formula	space group	case	method	remark	result	measured
Cs2Li2Cd2Se3S	C2, No. 5	-	PBEsol+D3	-	calculated Eg 1.69 eV	-
Ti2NbMoN2	P4mm, No. 99	-	DFT (PBEsol)	doubtful: the cells may differ in a second way, such as a distortion that only some of them made, so their differences needn't come from the stated change	enthalpy of mixing ΔH_mix from the P4/nmm end members TiMoN and TiNbN 40.39 meV per atom	-
CaCdAsH	P63mc	+0.5% uniaxial strain along [11-20]	HSE06 hybrid DFT	-	calculated direct gap Eg,dir 1.894 eV; strain energy 0.127 meV per atom; uniaxial stress (tension positive) 0.421 GPa	-
GaAsS4	I-4, No. 82	pressurized to 1.5 GPa	HSE06 hybrid DFT	-	calculated direct gap Eg,dir 3.229 eV	-
Hg2MnZnS2Se2	P1, No. 1	-	DFT (PBEsol)	-	formation energy from the elements -0.37 eV atom⁻¹	-
In2GaAlSb3As	P1, No. 1	biaxially strained by -2% in the (001) plane	r2SCAN meta-GGA	-	cell volume per atom 29.6 Å3/atom	-
Sr2AuO2Br	R-3m, No. 166	-	BEEF-vdW	doubtful	directionally averaged hole effective mass (harmonic mean) 6.862 m_0	-
La4Te3SeCl4	Fmm2, No. 42	-	rVV10	doubtful: the cell and its end members may not have kept one structure	enthalpy of mixing ΔH_mix from the Pmmn end members LaSeCl and LaTeCl 11.61 meV per atom	-
K4SiCN4	C2/m	-	r2SCAN meta-GGA	-	ρ 2.097 g cm⁻³; avg. NN distance rNN 1.953 Å; cell parameter a 12.12 Å; unit-cell parameter b 5.774 Å; c 5.752 Å; conventional-cell β 96.53 °	-
Sr2Au2AsP	Amm2, No. 38	-	r2SCAN meta-GGA	doubtful: it includes the strain energy of another functional's geometry	enthalpy of mixing ΔH_mix from the Cmc21 end members SrAuP and SrAuAs 1.287 meV per atom	-
HfSn2PtS8	C2/m, No. 12	-	HSE06 hybrid DFT	-	cell volume per atom 22.8 Å3/atom	-
SrCuIn	C2/m, No. 12	at the lattice parameters of SrAgIn	DFT (PBEsol)	-	EPC constant λ 0.481; mean free path le of conduction electrons at 300 K 5.477 nm	-
Ga5AlP4Sb2	Pmm2, No. 25	biaxially strained by -1.5% in the (001) plane	MACE-MPA-0 (machine-learned potential)	-	strain energy 3.168 meV per atom; average in-plane stress (σxx + σyy)/2 (tensile > 0) -1.449 GPa	-
LaAu2B2C	I4/mmm, No. 139	-	DFT (PBEsol)	-	formation energy from the elements -0.28 eV atom⁻¹	-
La2RuC	Immm, No. 71	-	PBEsol+DMFT	-	calculated Eg 0.00 eV	-
calcite-type GaBO3	R-3c	-	PET-OMAD-S (machine-learned potential)	-	cell volume per atom 8.6 Å3/atom	volume = 8.53 Å³/atom (100 K, diffraction)